First-principles data

Compound	Symmetry	Method	Remark	Result	experiment
Cu2Zn7	#162	r²SCAN	-	resistivity–mean free path product along the worst axis 9.38 ×10⁻¹⁶ Ω m²	-
Ca2FeSi2	#12	r²SCAN	metallic, and in good metals electrons carry most of the heat	K/μ 1.32; longitudinal elastic wave velocity (vl) 6.28 km s⁻¹; shear sound velocity 3.86 km s⁻¹; average sound velocity 4.26 km s⁻¹; Debye temperature 462 K; κ_min 1.0 W/m·K	-
KO4OsSr	#107	r²SCAN	-	formation energy relative to the convex hull 12 meV atom⁻¹; cohesive energy of the solid 5.11 eV per atom; mass per unit volume 6.50 g cm⁻³; formation energy with SOC -1.948 eV per atom	-
Ba2CuSn4Zn3	#115	r²SCAN	-	electron occupation of the 5s subshell per tin atom 1.7; mean energy of the filled tin 5s states measured from the Fermi level -7.25 eV; electron occupation of the 5p subshell per tin atom 3.6; mean energy of the filled tin 5p states measured from the Fermi level -2.43 eV	-
BaGa2Te4	#97	r2SCAN+rVV10	-	average Ba Bader charge 1.44 e; average Ga Bader charge 0.71 e; average Te Bader charge -0.72 e	-
RbCeCoSe3	Cmcm	HSE06	-	computed energy band gap 1.41 eV	-
Eu2H4Li	#139	r²SCAN	-	principal component of the electric field gradient at the lithium site 0.08 ×10²¹ V/m²; electric field gradient asymmetry η at the lithium nucleus 0.00; absolute value of eQV_zz/h at the lithium nucleus 0.082 MHz; highest-frequency Li NQR line 0.041 MHz; principal component of the electric field gradient at the europium site -1.61 ×10²¹ V/m²; electric field gradient asymmetry η at the europium nucleus 0.00	-
F5FeIn	#71	r2SCAN+U	-	principal component of the electric field gradient at the iron site -8.09 ×10²¹ V/m²; electric field gradient asymmetry η at the iron nucleus 0.90; principal component of the electric field gradient at the indium site 5.09 ×10²¹ V/m²; electric field gradient asymmetry η at the indium nucleus 0.30; absolute value of eQV_zz/h at the indium nucleus 95.0 MHz; highest-frequency In NQR line 15.7 MHz	-
Cs3H18N9Y2	#167	r²SCAN	-	mass per unit volume 3.07 g cm⁻³	-
Rh6TiZr	#194	r²SCAN	-	principal component of the electric field gradient at the zirconium site -0.49 ×10²¹ V/m²; electric field gradient asymmetry η at the zirconium nucleus 0.00; absolute value of eQV_zz/h at the zirconium nucleus 2.07 MHz; highest-frequency Zr NQR line 0.621 MHz; principal component of the electric field gradient at the titanium site -0.98 ×10²¹ V/m²; electric field gradient asymmetry η at the titanium nucleus 0.00	-
AuSn5Te4	#139	r2SCAN+rVV10	-	plasma energy 4.08 eV; Fermi-surface rms average of vF 8.00 ×10⁵ m/s; electrical resistivity times electron MFP 25.7 ×10⁻¹⁶ Ω m²; minimum unscreened plasma frequency 3.99 eV; Drude plasma energy (maximum over directions) 4.25 eV; best-axis ρλ 22.1 ×10⁻¹⁶ Ω m²	-
B2Cl2Er2O5	#55	r²SCAN	-	average volume per atom 17.6 A^3/atom	volume = 17.85 Å³/atom (diffraction)
Ba2O6Sc2Sr	#139	r²SCAN	-	K/μ 2.00; longitudinal elastic wave velocity (vl) 5.84 km s⁻¹; shear sound velocity 3.20 km s⁻¹; average sound velocity 3.56 km s⁻¹; Debye temperature 421 K; κ_min 1.1 W/m·K	-
Pd6Al2P	P-62m	r²SCAN	-	unscreened Drude plasma energy 4.40 eV; minimum Drude plasma frequency over polarization directions 3.84 eV; energy of the lowest plasmon mode 16.04 eV; total solar absorptance of an opaque surface 43 %; T_vis of a 10 nm film 18 %; width of the hyperbolic region 0.00 eV	-
BiCa2LaO6	#14	r²SCAN	-	computed energy band gap 2.54 eV	-
CuRu5Y6	#65	r²SCAN	-	optical absorption per unit volume of a small spherical particle in water between 400 and 700 nm 20 μm²/μm³; optical absorption per unit volume of a small spherical particle in water between 700 and 1350 nm 6.4 μm²/μm³	-
Ag2PRbS2Se2	#5	r2SCAN+rVV10	-	electron effective mass along b 0.22 m_e; electron effective mass along a direction 14° from [001] 0.26 m_e; effective mass of electrons at an angle of 14° to the normal of the (100) plane 0.37 m_e	-
Ir5NiRh6	#65	r²SCAN	-	unscreened Drude plasma energy 5.91 eV; localized surface plasmon resonance quality factor −ε1/ε2 at 633 nm 0.89; total solar absorptance of an opaque surface 18 %; T_vis of a 10 nm film 9 %; width of the hyperbolic region 0.00 eV; average interband contribution to Im(ε) in the 800–2500 nm range 100	-
MgMoO4·H2O	#2	r²SCAN	-	elastic stiffness C45 1.7 GPa; elastic stiffness C46 -1.5 GPa; elastic stiffness C56 0.1 GPa	-
CaSnSr	#129	r²SCAN	-	n-type DOS effective mass 0.61 m_e; effective DOS Nc (T = 300 K) 1.2e+19 cm^-3; gap to the next-higher conduction band 0.00 eV; hole effective mass 0.95 m_e; density of states effective mass of holes 2.5 m_e; hole effective density of states (Nv) at room temperature 9.9e+19 cm^-3	-
GeVY	#129	r²SCAN	-	optical absorption per unit volume of a small spherical particle in water between 400 and 700 nm 16 μm²/μm³; optical absorption per unit volume of a small spherical particle in water between 700 and 1350 nm 5.0 μm²/μm³	-
CuN7P4	#31	r²SCAN	-	average volume per atom 11.6 A^3/atom	-
SrCaCuF6	P-31c	r²SCAN	-	formation enthalpy -3.35 eV per atom	-
AsCu3SSe3	#8	r²SCAN	-	K/μ 2.51; longitudinal elastic wave velocity (vl) 4.49 km s⁻¹; shear sound velocity 2.29 km s⁻¹; average sound velocity 2.57 km s⁻¹; Debye temperature 279 K; κ_min 0.67 W/m·K	-
AgCaScTe3	#11	r2SCAN+rVV10	-	formation energy relative to the convex hull 15 meV atom⁻¹; cohesive energy of the solid 4.10 eV per atom; mass per unit volume 5.76 g cm⁻³; formation energy with SOC -1.240 eV per atom	-
Cu2NiS4	#74	r²SCAN	-	imaginary part of the interband dielectric function at 0.5 eV 64; imaginary part of the interband dielectric function at 0.75 eV 43; imaginary part of the interband dielectric function at 1 eV 31; imaginary part of the interband dielectric function at 1.25 eV 24; imaginary part of the interband dielectric function at 1.5 eV 21; imaginary part of the interband dielectric function at 2 eV 14	-
O6Sr2YZr	#14	r²SCAN	-	principal component of the electric field gradient at the strontium site -4.19 ×10²¹ V/m²; electric field gradient asymmetry η at the strontium nucleus 0.15; absolute value of eQV_zz/h at the strontium nucleus 30.9 MHz; highest-frequency Sr NQR line 5.14 MHz; principal component of the electric field gradient at the yttrium site 2.87 ×10²¹ V/m²; electric field gradient asymmetry η at the yttrium nucleus 0.67	-
AgCa2N2Ni	#47	r²SCAN	-	Fermi-level DOS projected onto Ag 4d orbitals (per eV per Ag atom) 0.014; Fermi-level DOS projected onto Ca 3d orbitals (per eV per Ca atom) 0.071; Fermi-level DOS projected onto Ni 3d orbitals (per eV per Ni atom) 0.62; Fermi-level DOS projected onto N 2p orbitals (per eV per N atom) 0.19	-
La3N6TaY2	#12	r²SCAN	-	imaginary part of the interband dielectric function at 3 eV 4.3; imaginary part of the interband dielectric function at 5 eV 5.5	-
SrNi2F8	C2	r2SCAN+U	-	average nickel spin moment with its induced spin polarisation included 1 μ_B	-
Nb2Si	#189	r²SCAN	-	elastic stiffness C11 274 GPa; elastic stiffness C12 181 GPa; elastic stiffness C13 144 GPa; elastic stiffness C33 268 GPa; elastic stiffness C44 103 GPa	-
Cr2NiIr2	C2/m	r²SCAN	-	N(EF) with SOC 0.78 per eV per atom; spin-orbit-corrected cohesive energy E_coh 4.96 eV per atom	-